{"compound": "Ag3Pt4Zn", "space_group": "#139", "method": "PET-OMAD-S (machine-learned potential)", "second-order elastic constant C44 [GPa]": 66.75, "Voigt-Reuss-Hill Poisson ratio ν_VRH": 0.368, "aggregate compressional wave velocity V_P [km s⁻¹]": 3.985, "speed of sound (shear waves, polycrystal) [km s⁻¹]": 1.821, "elastic-constant Debye temperature T_D [K]": 246.4}
{"compound": "zinc-blende beryllium selenide", "system": "at 5 GPa", "method": "DSH", "calculated energy gap [eV]": 3.9, "experiment": "BeSe (adamantine, F-43m) at ambient pressure: band gap = 4.3 eV (300 K)"}
{"compound": "Heusler HfCo2Ga", "method": "DFT-r2SCAN", "total magnetic moment per atom [Bohr magnetons per atom]": 0.3, "experiment": "saturation moment per atom = 0.135 μB (L2_1)"}
{"compound": "Mg4CoNiO6", "space_group": "#12", "method": "r2SCAN+rVV10", "total magnetic moment per atom [Bohr magnetons per atom]": 0.4}
{"compound": "calcium pyrophosphate", "space_group": "#12", "method": "PET-OMat-S (machine-learned potential)", "remark": "without LO-TO splitting", "maximum zone-center phonon frequency (no LO-TO splitting) [1/cm]": 1051}
{"compound": "Zr3SnO8", "space_group": "Cm", "method": "DFT-HSE06", "highest zone-center phonon frequency of the computed cell [1/cm]": 849.5, "ΔH_mix relative to SnO2 (C2/m) and ZrO2 (C2/m) [meV atom⁻¹]": -2.019}
{"compound": "La2Ag2O5", "space_group": "C2/m", "system": "at 8 GPa", "method": "DFT-r2SCAN", "lowest optical phonon frequency at Γ (imaginary shown as negative) [1/cm]": 69.54}
{"compound": "TiIrCoAl", "space_group": "#216", "method": "optB86b-vdW+SOC", "total magnetic moment per atom [Bohr magnetons per atom]": 0.2}
{"compound": "PdGaIn4", "space_group": "#123", "method": "DFT-r2SCAN", "remark": "doubtful", "D(E) averaged from about 0.2 eV below to about 0.2 eV above E_F [states/eV per atom]": 0.295}
{"compound": "Nb3W", "space_group": "Pm-3n", "method": "SCAN", "D(E) averaged from about 0.2 eV below to about 0.2 eV above E_F [states/eV per atom]": 1.190}
{"compound": "Sc2In2Se5S", "space_group": "#8", "method": "r2SCAN+D3(BJ)", "conduction-band effective mass [m_e]": 0.21}
{"compound": "molybdenum triboride", "space_group": "#12", "method": "DFT-r2SCAN", "formation energy per atom [eV per atom]": -0.2}
{"compound": "BaInAlTe4", "space_group": "#125", "method": "DFT-HSE06", "calculated lowest direct bandgap [eV]": 1.836}
{"compound": "hcp cadmium", "method": "DFT-HSE06", "average volume per atom [Å3/atom]": 23, "experiment": "volume = 21.59 Å³/atom (diffraction)"}
{"compound": "CsNbF3", "space_group": "#221", "method": "PBEsol+D3(BJ)-ATM", "average volume per atom [Å3/atom]": 16}
{"compound": "PdCoO2 delafossite", "system": "(10-10) biaxial strain, ε = +1.6%", "method": "PET-OMat-S (machine-learned potential)", "average volume per atom [Å3/atom]": 11}
{"compound": "Sr2SnSiGe", "space_group": "#6", "method": "optB88-vdW", "average volume per atom [Å3/atom]": 29}
{"compound": "PtSnS", "space_group": "#29", "method": "DFT-PBEsol", "B_0 [GPa]": 134}
{"compound": "ZrWAg", "space_group": "#129", "method": "DFT-r2SCAN", "D(E) averaged from about 0.2 eV below to about 0.2 eV above E_F [states/eV per atom]": 0.559, "polarization-averaged intraband plasma energy [eV]": 4.264, "in-plane Drude plasma frequency [eV]": 4.525, "unscreened plasma frequency along c [eV]": 3.688, "orientationally averaged ρλ figure of merit [10⁻¹⁶ Ω m²]": 14.17, "product of resistivity and electron mean free path in the ab plane [10⁻¹⁶ Ω m²]": 13.25}
{"compound": "Ba4RhAsBr2", "space_group": "#10", "method": "DFT-r2SCAN", "avg. distance from Br to its 6 NNs [angstrom]": 3.528}
{"compound": "CaCdNH", "space_group": "#186", "method": "DFT-r2SCAN", "lowest optical phonon frequency at Γ (imaginary shown as negative) [1/cm]": 49.68, "direction-averaged optical dielectric constant": 5.901, "long-wavelength refractive index n_∞ averaged over polarisation directions": 2.429}
{"compound": "barium metatantalate", "space_group": "#12", "method": "DFT-HSE06", "remark": "doubtful: it includes the strain energy of another functional's geometry", "formation energy per atom [eV per atom]": -3.1}
{"compound": "AlCu", "space_group": "#191", "system": "[1-100] axis strained uniaxially by +1.2%", "method": "SevenNet-0 (machine-learned potential)", "average volume per atom [Å3/atom]": 15, "experiment": "unstrained AlCu (C2/m): volume = 14.03 Å³/atom (diffraction)"}
{"compound": "Sn4PbS2Se3", "space_group": "#44", "system": "at 1 GPa", "method": "DFT-r2SCAN", "average volume per atom [Å3/atom]": 26}